With r2SCAN meta-GGA, we obtain for BaY2PdO5 (P4/mbm) a mean atomic volume of 13.9 Å3/atom. Experiment gives it a volume of 13.78 Å³/atom (diffraction).
With r²SCAN+U, with HSE06's ε∞, we obtain for Mg2MnWO6 (R3) a highest Γ-point phonon frequency including LO–TO splitting of 808 cm⁻¹ and a highest principal index of refraction of 2.07.
Calculations on Hf2Mo2C3 (R-3m) (spin-orbit: if heavy) with the Boltzmann equation for a metal (on r²SCAN's electron-phonon coupling, with PBEsol's spin-orbit correction) yield an intrinsic (phonon-limited) resistivity ρ at 300 K of 29.78 μΩ·cm, an electrical resistivity due to phonon scattering at 300 K in the direction of highest conductivity (r²SCAN plus any spin-orbit coupling correction) of 29.10 μΩ·cm, a r2SCAN electrical resistivity anisotropy ratio (max/min, including any SOC correction) of 1.07, a r2SCAN electron mean free path at 300 K, including any spin-orbit correction of 4.1 nm, a r2SCAN Drude scattering time τ of electrons at 300 K, including any SOC correction of 6.8 fs and an electrical resistivity of a square nanowire 8 nm wide at 300 K (r2SCAN, with any SOC correction) of 41.1 μΩ·cm.
With a model fitted to full electron-phonon transport (PBEsol, on bands fitted to HSE06's), we obtain for alpha-tetraarsenic tetrasulfide a peak directionally averaged thermoelectric power factor for holes, predicted by a model fit to full matrix elements of 6.8 μW/(cm K²).
Calculations on InAlSb2 (I-42d) (temperature: 900, bands: hse06, carriers: holes, doping: 19) with AMSET without the carriers' screening of phonons (r²SCAN's bands fitted to HSE06's, with spin-orbit coupling) yield a μp at 900 K from AMSET of 89 cm² V⁻¹ s⁻¹, a μh (AMSET, 900 K, second-best axis) of 86 cm² V⁻¹ s⁻¹, a Fröhlich scattering fraction for holes in the impurity-free crystal at 900 K of 82 %, a polar optical phonon scattering rate of holes in the pure crystal at 900 K of 39.3 per ps, an AMSET-calculated mobility at 900 K for a hole concentration of 10¹⁹ cm⁻³ of 69 cm² V⁻¹ s⁻¹ and an AMSET-predicted p-type electrical conductivity at a carrier density of 10¹⁹ cm⁻³ and T = 900 K of 110 S/cm.
With r²SCAN+rVV10, we obtain for Al2CS (I-42d) a mass per unit volume of 2.69 g/cm3, a signed distance to the hull of all other phases (positive above) of -24 meV per atom and a cohesive energy of 5.29 eV per atom.
Calculations on VBO4 (C222_1) with DD-r²SCANH yield a calculated bandgap energy of 5.71 eV.
Calculations on Sc3C2 (R-3m) with r²SCAN+rVV10, with independent particles yield an imaginary refractive index k of the film at 365 nm of 1.81 and a n_film(365 nm) of 2.16.
With r2SCAN meta-GGA, we obtain for Y3GaO6 (Cmc2_1) a static dielectric constant κ of 13.5.
With r2SCAN meta-GGA, we obtain for the (110) surface plane of Tb2Mg (I4/mmm) a γ_surf of 0.97 J m⁻².
Calculations on Lu2Se (P6_3/mmc) with DFT (PBEsol) (remark: the magnetic order is undecided) yield a magnetization M of 0.30 Bohr magnetons per atom.
Calculations on Cu6Zn3As4S12 (P1) with r²SCAN+rVV10 yield a calculated Kane energy at the minimum direct band gap of 1.90 eV.